Calculated properties

According to HSE06, Ir$_{2}$Ni in Cmmm has a density of electronic states g(E) within roughly 0.4 eV on either side of the Fermi level of 0.600 states/eV per atom, a spin polarization near the Fermi level of -13.82 % and a maximum atom-resolved spin moment of 1.074 μB. At the r²SCAN level, MnNi$_{2}$As in P4/mmm shows a density of electronic states g(E) within roughly 0.4 eV on either side of the Fermi level of 0.581 states/eV per atom, a spin polarization near the Fermi level of -20.72 % and a maximum atom-resolved spin moment of 3.714 μB. According to TM, Ti$_{5}$S$_{4}$Se$_{6}$ in C2/m (C2/m-type order, 53% pairs of dissimilar atoms) has a density of electronic states g(E) within roughly 0.4 eV on either side of the Fermi level of 0.292 states/eV per atom. According to OFR2, CuSn2O3 in P4mm (-0.75% uniaxial strain along [110]) has a density of electronic states g(E) within roughly 0.4 eV on either side of the Fermi level of 0.253 states/eV per atom. At the r²SCAN level, Ca$_{2}$LuPt$_{7}$P$_{3}$ in I$\bar{4}$m2 shows a density of electronic states g(E) within roughly 0.4 eV on either side of the Fermi level of 0.294 states/eV per atom, a G$_{Hill}$ of 58.69 GPa, a Young's modulus (Voigt–Reuss–Hill average) of 156.8 GPa, a C11 of 232.6 GPa, a C12 of 120.3 GPa and a C13 of 120.5 GPa. According to r²SCAN, Fe$_{3}$Pd$_{5}$ in Cmmm (ferromagnetic order) has a density of electronic states g(E) within roughly 0.4 eV on either side of the Fermi level of 0.703 states/eV per atom, a spin polarization near the Fermi level of -63.18 % and a maximum atom-resolved spin moment of 3.395 μB. According to r²SCAN, MnN in I4/mmm ((100) plane strained biaxially by -1%) has a density of electronic states g(E) within roughly 0.4 eV on either side of the Fermi level of 0.299 states/eV per atom, a maximum atom-resolved spin moment of 3.398 μB, a total energy per atom referenced to zero strain of 2.683 meV per atom and a mean biaxial stress (tension positive) of -4.943 GPa. As measured, unstrained MnN (theta-MnN, tetragonally distorted NaCl type, I4/mmm) has an ordered moment of 3.3 μB (for Mn, 300 K, neutron powder diffraction). At the LDA level, Ge4Si5C3 in P3m1 (-0.8% biaxial strain in the (0001) plane) shows a density of electronic states g(E) within roughly 0.4 eV on either side of the Fermi level of 0.144 states/eV per atom. At the r²SCAN level, TiVRh in P2/c (+1.5% biaxial strain in the (001) plane) shows a density of electronic states g(E) within roughly 0.4 eV on either side of the Fermi level of 0.991 states/eV per atom, a total energy per atom referenced to zero strain of 5.310 meV per atom and a mean biaxial stress (tension positive) of 3.906 GPa. At the r²SCAN level, AgAuGa2Se8 in P-1 shows a density of electronic states g(E) within roughly 0.4 eV on either side of the Fermi level of 0.350 states/eV per atom. At the GGA-PBEsol level, FePt$_{3}$Ni$_{12}$ in P4/mmm (pressurized to 8 GPa) shows a density of electronic states g(E) within roughly 0.4 eV on either side of the Fermi level of 1.338 states/eV per atom, a spin polarization near the Fermi level of -45.06 % and a maximum atom-resolved spin moment of 2.775 μB. At the r²SCAN level, Ca$_{4}$FeNi$_{2}$C$_{5}$ in C2/m ((001) plane strained biaxially by +3%) (remark: not the ground state) shows a density of electronic states g(E) within roughly 0.4 eV on either side of the Fermi level of 0.249 states/eV per atom, a spin polarization near the Fermi level of -26.20 % and a maximum atom-resolved spin moment of 2.440 μB.